With PW91, we obtain for Ru3O8 (Cmmm) a density of states within about 0.4 eV of the Fermi energy of 0.547 states/eV per atom.

With MACE-MPA-0 (machine-learned potential), we obtain for BST50 (Imm2) (ε_biax = +3.6% in the (010) plane, all other strains zero) a strain energy of 19.25 meV per atom and an average in-plane stress (tensile positive) of 5.621 GPa.

Calculations on corundum-type Ti2O3 (R-3c) with SevenNet-l3i5 (machine-learned potential) yield an atomic volume of 10.6 Å³ per atom. Measurements on it find a volume of 10.44 Å³/atom (diffraction).

With GGA-PBE, we obtain for ZrTiGe2Si2 (P2) (biaxial ε∥ = -0.5%, (001) plane) an atomic volume of 16.3 Å³ per atom.

With r2SCAN meta-GGA, we obtain for RbSn2Sb3O12 (R-3) a theoretical density of 4.857 g/cc, an average nearest-neighbor distance of 1.952 Å, a length of lattice vector a of 9.033 Å, a c of 25.55 Å and an average nearest-neighbor distance at the 4-coordinate Sb site of 1.877 Å.

With GGA-PBE, we obtain for TiSi2O6 (C222) (under 6 GPa pressure) a distance from O to its farthest first-shell neighbor of 1.794 Å and a ΔV/V0 of -5.248 %.

Calculations on FeIrP (Amm2) with PET-OMat-S (machine-learned potential) yield an atomic volume of 12.8 Å³ per atom.

With revTPSS, we obtain for Ni3PtSeTe3 (P3m1) (remark: doubtful) a density of states within about 0.2 eV of the Fermi energy of 0.538 states/eV per atom.

Calculations on Ca2TiSnO6 (P4/mmm) with BLYP+U (remark: doubtful) yield a CBM effective mass of 0.78 m_e.

With SevenNet-l3i5 (machine-learned potential), we obtain for WMoN2 (Pmma) (uniaxial strain ε = +3% along [010]) an atomic volume of 10.3 Å³ per atom.

Calculations on InGaAl2S6 (R3) with GGA-PBEsol yield an E_f of -0.82 eV/atom.

Calculations on TaSiCSn (Pmm2) with GGA-PBE yield an average electron speed at the Fermi level of 3.733 10⁵ m/s.

Calculations on WMo3Te8 (Imm2) with optB88-vdW yield an atomic volume of 27.2 Å³ per atom.

Calculations on Pt2Pd3Ge2Sn3 (P3m1) with GGA-PBEsol yield an E_f of -0.21 eV/atom.

With r2SCAN meta-GGA, we obtain for Fe5Co2 (Fmmm) (biaxial ε∥ = +0.8%, (001) plane) a density of states within about 0.2 eV of the Fermi energy of 0.415 states/eV per atom, a spin polarisation in the vicinity of the Fermi level of -39.82 % and a highest spin moment of any atom of 2.692 μB.

With GGA-PBE, we obtain for fluorite zirconia (under 2 GPa pressure) an atomic volume of 11.1 Å³ per atom. Experiment gives ZrO2 (Fm-3m) at ambient pressure a volume of 11.34 Å³/atom (diffraction).

Calculations on MgCd2ZnSe4 (Amm2) (-3.6% uniaxial strain along [100], other dimensions held) with PBE+D3(BJ) yield a theoretical Eg of 1.06 eV.

Calculations on CuNiAl3 (P3m1) with GGA-PBE yield a frequency of the lowest Γ-point optical mode (negative values denote imaginary frequencies) of 156.5 cm^-1.

Calculations on sodium germanate (Cmc21) (biaxial ε∥ = +2.25%, (001) plane) with GGA-PBEsol yield a length of lattice vector a of 11.14 Å, a b of 6.409 Å, a c of 4.831 Å, a theoretical density of 3.209 g/cc, an average nearest-neighbor distance of 1.961 Å and a minimum distance from O to its nearest neighbors of 1.737 Å. Experimentally, Na2GeO3 (Cmc21) has a = 10.845, b = 6.224, c = 4.918 Å (diffraction, on the paper's own axes). Experimentally, unstrained Na2GeO3 (orthorhombic, Cmc21) has a density of 3.31 g/cm³.

Calculations on MnCo6 (Cmcm) with DFT-LDA (remark: doubtful) yield a total magnetic moment per atom of 0.81 μB/atom.

Calculations on α-aluminum phosphate (shear strain of +1.2% between the [1-100] and [11-20] directions) with GGA-PBE yield a strain energy of 0.192 meV per atom and a stress in shear of 0.369 GPa.

With SevenNet-0 (machine-learned potential), we obtain for Na6BiSbO8 (P2) a bulk elastic modulus of 63 GPa.

Calculations on Pb6SeTe5 (P-3m1) with r2SCAN meta-GGA (remark: doubtful) yield a hole effective mass (harmonic mean over directions) of 0.136 m_e.

With DFT-LDA, we obtain for CsCl-type ScRu an atomic volume of 15.4 Å³ per atom. In experiments on ScRu (Pm-3m), the volume is 16.43 Å³/atom (diffraction).